First-principles data

compound & symmetry & experimental value & method & average volume per atom [Å^3/atom] \\
\hline
zinc-blende gallium(III) arsenide & F$\bar{4}$3m, No. 216 & volume = 22.59 Å³/atom (diffraction) & PBE+D3 & 23.8 \\
EuF2 & Fm-3m & volume = 16.23 Å³/atom (diffraction) & SevenNet-l3i5 (machine-learned potential) & 16.9 \\
rhombohedral bismuth(III) telluride & R$\bar{3}$m, No. 166 & volume = 33.87 Å³/atom (diffraction) & rev-vdW-DF2 & 34.8 \\
trigonal titania & P3$_1$21, No. 152 & TiO2 (P42/mnm): volume = 10.39 Å³/atom (300 K, diffraction) & rigid-ion Morse (force field) & 19.2 \\
hexagonal Fe$_6$NbGe$_6$ & P6/mmm, No. 191 & volume = 13.40 Å³/atom (diffraction) & DFT (PBE) & 13.6 \\
cubic double perovskite strontium nickel tungstate & - & Sr2NiWO6 (I4/m): volume = 12.22 Å³/atom (diffraction) & PET-OMat-S (machine-learned potential) & 12.8 \\
CuAu-ordered AlGaN2 & P-4m2 & - & PBEsol+D3 & 10.9 \\
K2HfCl6 & Fm-3m & - & DFT (r2SCAN) & 27.6 \\
trigonal Al$_6$Ag$_3$Ni & P$\bar{3}$m1, No. 164 & - & MACE-MPA-0 (machine-learned potential) & 17.0 \\
MgZn3SnSiO8 & R3m & - & r2SCAN+D3(BJ)-ATM & 10.5 \\
hexagonal ordered Hf$_{0.5}$Zr$_{0.5}$N & P$\bar{6}$m2, No. 187 & - & SevenNet-l3i5 (machine-learned potential) & 12.0 \\
trigonal ordered Cd$_{0.5}$Hg$_{0.5}$Se & P3m1, No. 156 & - & PET-OMAD-S (machine-learned potential) & 28.5 \\